{"compound": "ordered Al₀.₅Ga₀.₅N", "space_group": "P4̄m2, No. 115", "method": "PBEsol", "volume [A^3/atom]": 10.9}
{"compound": "CrAsSe₄", "space_group": "P2/m, No. 10", "method": "rev-vdW-DF2", "volume [A^3/atom]": 21.3}
{"compound": "HfVPt₅NiSi₈", "space_group": "Pm, No. 6", "method": "PBEsol", "volume [A^3/atom]": 14.8}
{"compound": "La₂YLuO₆", "space_group": "P3m1, No. 156", "method": "PBE", "volume [A^3/atom]": 14.9}
{"compound": "GaBNAs", "space_group": "Pmn2₁, No. 31", "method": "MACE-MPA-0 (machine-learned potential)", "volume [A^3/atom]": 13.3}
{"compound": "W₆Ta", "space_group": "P1̄, No. 2", "method": "PBE", "volume [A^3/atom]": 16.4}
{"compound": "corundum V2O3", "space_group": "R-3c", "experiment": "volume 9.86 Å³/atom (diffraction)", "method": "PET-OMat-S (machine-learned potential)", "remark": "doubtful: it relaxed to a cell whose proportions differ from the given one's by over 8%", "volume [A^3/atom]": 10.7}
{"compound": "ordered In₀.₅Al₀.₅P", "space_group": "Cm, No. 8", "method": "PET-MAD-S 1.6 (machine-learned potential)", "volume [A^3/atom]": 22.9}
{"compound": "AlN", "space_group": "F-43m", "experiment": "AlN (P63mc): volume 10.43 Å³/atom (diffraction)", "method": "PBEsol+D3(BJ)-ATM", "volume [A^3/atom]": 10.3}
{"compound": "silica", "space_group": "I4₁/amd, No. 141", "experiment": "SiO2 (P3121): volume 12.62 Å³/atom (diffraction)", "method": "PBEsol", "volume [A^3/atom]": 8.8}
{"compound": "NaPb₂ReO₆", "space_group": "Fm3̄m, No. 225", "method": "WC", "volume [A^3/atom]": 13.3}
{"compound": "CrFeAs", "space_group": "P4/nmm, No. 129", "method": "PBEsol", "remark": "doubtful", "volume [A^3/atom]": 12.4}
{"compound": "La₃Pt₃In₂Ga", "space_group": "Amm2, No. 38", "method": "PET-MAD-S 1.6 (machine-learned potential)", "volume [A^3/atom]": 23.2}
{"compound": "Mg₂AsI", "space_group": "R3m, No. 160", "method": "PET-OMAD-S (machine-learned potential)", "volume [A^3/atom]": 31.2}
{"compound": "VCr₅Si₂", "space_group": "P4̄m2, No. 115", "method": "SevenNet-0 (machine-learned potential)", "volume [A^3/atom]": 11.7}
{"compound": "GeZrO4", "space_group": "Cmmm", "experiment": "GeZrO4 (I41/a): volume 10.41 Å³/atom (diffraction)", "method": "rigid-ion Morse (force field)", "volume [A^3/atom]": 11.1}
{"compound": "ordered Al₀.₅Ga₀.₅As", "space_group": "Cm, No. 8", "method": "MACE-MPA-0 (machine-learned potential)", "volume [A^3/atom]": 23.6}
{"compound": "ordered WS₁.₂Se₀.₈", "space_group": "Cm, No. 8", "method": "PET-OMAD-S+D3(BJ) (machine-learned potential)", "volume [A^3/atom]": 17.5}
{"compound": "PdPt₂Au₂Ag", "space_group": "Amm2, No. 38", "method": "PET-OMat-S (machine-learned potential)", "volume [A^3/atom]": 16.6}
{"compound": "ZrSnGeSiO₈", "space_group": "I4̄, No. 82", "method": "PBE", "volume [A^3/atom]": 10.7}
{"compound": "Li₂TaVO₆", "space_group": "R3, No. 146", "method": "PET-MAD-S 1.6 (machine-learned potential)", "volume [A^3/atom]": 9.9}
{"compound": "HfTi3O8", "space_group": "Pm", "method": "SevenNet-0 (machine-learned potential)", "volume [A^3/atom]": 18.1}
{"compound": "LuYIr6B3C", "space_group": "P-6m2", "method": "SevenNet-l3i5 (machine-learned potential)", "volume [A^3/atom]": 13.4}
{"compound": "SrPd₅", "space_group": "P6/mmm, No. 191", "experiment": "volume 18.37 Å³/atom (diffraction)", "method": "MACE-MPA-0 (machine-learned potential)", "volume [A^3/atom]": 19.3}
{"compound": "In4PSb2As", "space_group": "Pm", "method": "PBEsol", "volume [A^3/atom]": 30.5}
{"compound": "HgZnSeTe", "space_group": "P3m1, No. 156", "method": "PBEsol", "volume [A^3/atom]": 28.3}
{"compound": "Tl₂BiSbSe₄", "space_group": "C2/m, No. 12", "method": "PET-OMat-S (machine-learned potential)", "volume [A^3/atom]": 30.0}
{"compound": "YSc₄N₅", "space_group": "Immm, No. 71", "method": "SevenNet-l3i5+D3(BJ) (machine-learned potential)", "volume [A^3/atom]": 11.9}
{"compound": "ordered W₀.₅Mo₀.₅Se₂", "space_group": "Cm, No. 8", "method": "r²SCAN+D3(BJ)", "volume [A^3/atom]": 20.5}
{"compound": "marcasite-type osmium diphosphide", "experiment": "volume 14.45 Å³/atom (120 K, diffraction)", "method": "PET-OMAD-S (machine-learned potential)", "volume [A^3/atom]": 14.6}
{"compound": "L12 titanium trialuminide", "space_group": "Pm3̄m, No. 221", "method": "PBEsol", "volume [A^3/atom]": 15.4}
{"compound": "Ti2BC", "space_group": "P21/m", "method": "r2SCAN", "volume [A^3/atom]": 10.5}